At the DFT (r2SCAN) level, YAuAl3 in I4mm shows an a-axis plasma energy of 4.6 eV and a plasma frequency ω_p along c of 3.6 eV.
At the r2SCAN and r2SCAN+rVV10 level, Ba2TmInSe5 in Cmc21 shows an optical permittivity ε_opt of 6.09, a lattice contribution to the static dielectric constant of 6.94, a refractive index (RI) of 2.47, an optical birefringence of 0.092, a sub-bandgap reflectance of 0.179 and an electronic dipole polarizability of 39.7 Å³ per formula unit.
According to DFT (r2SCAN), B2 NiAl has a bulk resistivity at room temperature of 5.5 μΩ cm. Measurements on NiAl (Pm-3m) find a resistivity of 9.8 μΩ cm (295 K).
At the DFT (r2SCAN) level, Mg2Rh4GaSn in P4/mmm shows an energy below which phonons contribute half of the electrical resistivity at 77 K of 17 meV.